With PBEsol, we obtain for Al8NAs4Sb3 in P3m1, No. 156 a volume per atom of 23.5 Å³/atom.
With PET-OMat-S (machine-learned potential), we obtain for VAl in P-6m2, No. 187 (+1.5% biaxial strain in the (0001) plane) a volume per atom of 14.9 Å³/atom.
With rev-vdW-DF2, we obtain for Pb2BiTaO6 in Pmm2, No. 25 (at 1.5 GPa) a volume per atom of 16.5 Å³/atom.
With PBEsol, we obtain for InVGe2 in R3m, No. 160 a volume per atom of 18.5 Å³/atom.
Calculations on W2Pt in Fm-3m, No. 225 with LDA yield a volume per atom of 17.8 Å³/atom.
With PBE+U, we obtain for BaFe4O6 in C2/m, No. 12 a volume per atom of 12.4 Å³/atom.
When Ga (Cmcm) is measured, the volume is 18.63 Å³/atom (220 K, diffraction). With SCAN, we obtain for Ga-III a volume per atom of 17.4 Å³/atom.
With PBEsol+D3, we obtain for AgAuS in Cmcm, No. 63 a volume per atom of 18.3 Å³/atom.
With GFN1-xTB (tight binding), we obtain for Sn2Ge3 in R-3m, No. 166 (+0.8% biaxial strain in the (0001) plane) a volume per atom of 27.8 Å³/atom.
In the lab, unstrained SrRuO3 (Pnma) shows a volume of 12.08 Å³/atom (diffraction). With MACE-MPA-0 (machine-learned potential), we obtain for SrRuO3 in I4/mcm (+1% biaxial strain in the (001) plane) a volume per atom of 12.7 Å³/atom.
With PET-OMat-S (machine-learned potential), we obtain for Ga5AlP4As2 in P3m1, No. 156 (+0.8% uniaxial strain along [11-20]) a volume per atom of 22.3 Å³/atom.
Measurements on unstrained SnO2 (P42/mnm) find a volume of 11.92 Å³/atom (diffraction). Calculations on rutile SnO2 in P42/mnm, No. 136 (+3% uniaxial strain along [001]) with LDA yield a volume per atom of 12.3 Å³/atom.
In experiments on unstrained FeO (Fm-3m), the volume is 10.12 Å³/atom (298 K, diffraction). With PET-OMat-S (machine-learned potential), we obtain for FeO in Fm-3m (+2% biaxial strain in the (001) plane) a volume per atom of 10.6 Å³/atom.
With rVV10, we obtain for CoPbH3 in Cmcm, No. 63 (+1.2% biaxial strain in the (010) plane) a volume per atom of 11.9 Å³/atom.
Calculations on MgCd2ZnS4 in P3m1, No. 156 (-1.2% uniaxial strain along [11-20]) with PET-MAD-S 1.6 (machine-learned potential) yield a volume per atom of 23.1 Å³/atom.
With PBE+U, we obtain for MnNiSiO4 in Pnma, No. 62 a volume per atom of 11.1 Å³/atom.
Calculations on Ga2AlN3 in P3m1 (P3m1 order with 33% unlike pairs) with PET-OMat-S (machine-learned potential) yield a volume per atom of 11.4 Å³/atom.
With PBEsol, we obtain for Y4Sc2InGaN8 in Cm, No. 8 (-3.6% biaxial strain in the (001) plane) a volume per atom of 12.2 Å³/atom.
With PET-MAD-S 1.6 (machine-learned potential), we obtain for Pb4C3Ge in P-43m, No. 215 (-1.5% uniaxial strain along [110]) a volume per atom of 21.8 Å³/atom.
Measurements on Mg2Sn (Fm-3m) find a volume of 25.73 Å³/atom (diffraction). Calculations on antifluorite Mg2Sn in Fm-3m, No. 225 with r2SCAN yield a volume per atom of 25.8 Å³/atom.
In the lab, unstrained NaH (Fm-3m) shows a volume of 14.53 Å³/atom (diffraction). With SevenNet-0 (machine-learned potential), we obtain for B1 NaH (+1% biaxial strain in the (001) plane) a volume per atom of 14.2 Å³/atom.
With LDA, we obtain for WMoO6 in P4mm, No. 99 (-2% biaxial strain in the (001) plane) a volume per atom of 13.3 Å³/atom.
Calculations on Ni4Zr2Si4Ge in Ibam with PBE yield a volume per atom of 14.0 Å³/atom.
Calculations on ZnPdO2 in Pmna with MACE-MPA-0 (machine-learned potential) yield a volume per atom of 12.6 Å³/atom.